DFT results

monoclinic FrVP$_2$S$_7$ (#5) was studied in r2SCAN+rVV10, where its calculated band gap equals 0.8 eV.

trigonal K$_3$LiMn$_2$Br$_9$ (#164) was studied in HSE06, where its calculated band gap equals 0.0 eV.

tetragonal Ti$_5$In$_4$Al (#123) was studied in r2SCAN, where its elastic constant (C11) equals 193 GPa, its elastic constant (C12) equals 53.3 GPa, its elastic constant (C13) equals 65.8 GPa, its elastic constant (C33) equals 152 GPa, its elastic constant (C44) equals 81.9 GPa and its elastic constant (C66) equals 39.3 GPa.

Within r2SCAN, Pd5Pt2Cu5 (C2/m) is found to have a mean interband ε2 from 800 to 2500 nm of 47.

Within r2SCAN, BaPd4P2 (Cmmm) is found to have a mean Bader basin volume (Ba) of 26.0 Å³, a mean Bader basin volume (Pd) of 17.3 Å³ and a mean Bader basin volume (P) of 19.6 Å³.

CaLa3Se4 (Cmmm) was studied in r2SCAN+rVV10 (remark: metallic, and in good metals electrons carry most of the heat), where its bulk over shear modulus equals 1.87, its longitudinal sound speed equals 4.53 km/s, its transverse sound speed equals 2.53 km/s, its mean sound speed equals 2.81 km/s, its Debye temperature equals 277 K and its minimum lattice thermal conductivity equals 0.58 W/(m K).

tetragonal Ba$_2$CoGe$_2$O$_7$ (#113) was studied in r2SCAN+U, where its largest spin moment within a sphere equals 2.52 μB, its mean spin splitting in the top 1 eV of filled states equals 0.000 eV, its mean spin splitting in the bottom 1 eV of empty states equals 0.001 eV and its best other order less best altermagnet equals 0.1 meV per magnetic atom. Measurements on it find an ordered moment of 2.7 μB (melilite type, orthorhombic Cmm2 description, single crystal, for Co, 4 K, spherical neutron polarimetry).

Within r2SCAN shifted to the HSE06 gap, monoclinic lithium dysprosium tetraphosphate (LiDyP$_4$O$_{12}$) (#15) is found to have a refractive index at 589 nm (along b) of 1.61, a refractive index at 589 nm (perpendicular to the bc plane) of 1.61 and a refractive index at 589 nm (along c) of 1.64.